DFT results

tetragonal TlGa2AlAs4 (I-4, No. 82) | HSE | calculated minimum direct band gap 0.88 eV | calculated electronic band gap E_g with SOC included 0.75 eV | density 5.68 g/cm^3 | ΔE vs. competing phases 35 meV atom⁻¹
monoclinic PtBr2F2 (P21/c, No. 14) | rev-vdW-DF2 | calculated minimum direct band gap 1.43 eV
rhombohedral Rh2Sn3S3 (R-3, No. 148) | HSE | calculated minimum direct band gap 1.10 eV
monoclinic PbMgMo3O12 (P21/c, No. 14) | HSE | calculated minimum direct band gap 3.72 eV
monoclinic Si3O6S (P21, No. 4) | HSE | calculated minimum direct band gap 3.38 eV
Ga2SiTe (I-42d) | HSE06+D3 | calculated minimum direct band gap 1.52 eV | calculated electronic band gap E_g with SOC included 1.22 eV | density 4.92 g/cm^3 | ΔE vs. competing phases 37 meV atom⁻¹
rhombohedral AlTa4S8 (R3m, No. 160) | HSE | calculated minimum direct band gap 0.63 eV
cubic copper(I) hexafluoroantimonate (Fm-3m, No. 225) | HSE | calculated minimum direct band gap 0.48 eV
CaRe2O8 (P-3m1) | HSE | calculated minimum direct band gap 5.53 eV
cubic ordered Ga0.75Al0.25N (P-43m, No. 215) | HSE | calculated minimum direct band gap 3.63 eV; vs measured: Ga0.75Al0.25N (alloy, P63mc): band gap = 3.95 eV (film, 106 nm, 300 K, spectroscopic ellipsometry)
rhombohedral AgTaWO6 (R3, No. 146) | HSE | calculated minimum direct band gap 3.38 eV | calculated electronic band gap E_g with SOC included 3.18 eV | density 8.11 g/cm^3 | ΔE vs. competing phases 38 meV atom⁻¹
chalcopyrite CuBSe2 (I-42d) | HSE | calculated minimum direct band gap 2.36 eV | calculated electronic band gap E_g with SOC included 2.32 eV